First-principles data

crystal, symmetry, system, method, volume [Å³ per atom], measured
strontium carbonate, R32, -, CHGNet 0.3.0 (machine-learned potential), 15, SrCO3 (Pnma): volume = 12.76 Å³/atom (diffraction)
Th4N2As2SO, C222, -, r²SCAN, 21, -
RuNiCu5Al, Pmm2, pressurized to 8 GPa, MACE-MPA-0 (machine-learned potential), 12, -
CuAg3Cd2Ge2S2Te6, P1, -, r²SCAN, 29, -
Ba2BiNbO6, P-1, -, GGA-PBEsol, 15, -
BaCa2Pb, Cmcm, -, AM05, 39, -
SrAuO2, Cmmm, -, MACE-MPA-0 (machine-learned potential), 16, -
La2Hg6SiGe, Amm2, -, GGA-PBEsol, 23, -
B2 TiRu, Pm-3m, -, TPSS, 14, volume = 14.42 Å³/atom (diffraction)
Mn4GaSi3, R3, -, GGA-PBEsol, 12, -
POF, P21, +1.2% uniaxial strain along [001], LDA, 14, -
Mg3CdSn2S6, P4mm, -, r²SCAN+rVV10, 25, -
C7H6FN3O4S2, P1, -1.2% biaxial strain in the (001) plane, HSE06+D3, 11, -
Ca8Cu, Fm-3m, -, PET-OMat-S (machine-learned potential), 39, -
Pb3CdTe4, P-43m, -, GFN1-xTB (tight binding), 42, -
Ni3Sb2, Ibam, -, HISS, 15, -